Computed values

According to PET-OMat-S (machine-learned potential), Zr2RuZn (P4/mmm) has an atomic volume of 18.1 Å3/atom.
Measurements on CuCrSe2 (R3m) at ambient pressure find a volume of 18.89 Å³/atom (diffraction). According to HSE06, rhombohedral copper chromium diselenide (R3m) (at 5 gigapascals) has an atomic volume of 18.2 Å3/atom.
At the PBEsol level, monoclinic Sc3HfZr2Ni6 (C2/m) (biaxially strained by +2% in the (001) plane) (remark: without LO-TO splitting) shows a top zone-centre optical mode of 238 1/cm.
At the r2SCAN level, chalcopyrite magnesium silicon nitride (I-42d) (uniaxial strain ∥ [110]: +3%) shows an atomic volume of 10.6 Å3/atom.
At the HSE06 level, tetragonal ordered Sr0.25Ca0.75RhSn (I4mm) shows an atomic volume of 23.9 Å3/atom.
At the LDA level, tetragonal CaCo2SiGa (I4mm) shows a density of states within about 0.2 eV of the Fermi energy of 0.545 states/eV per atom.
According to r²SCAN+D3(BJ), monoclinic ZrNbN2 (C2/m) has a density of states within about 0.4 eV of the Fermi energy of 0.425 states/eV per atom.
At the PET-OMAD-S (machine-learned potential) level, MgCoGe (P4/nmm) (+1.5% biaxial strain in the (001) plane, other dimensions held) shows a strain energy per atom of 4.687 meV per atom and a direction-averaged in-plane stress σip (positive for tension) of 3.293 GPa.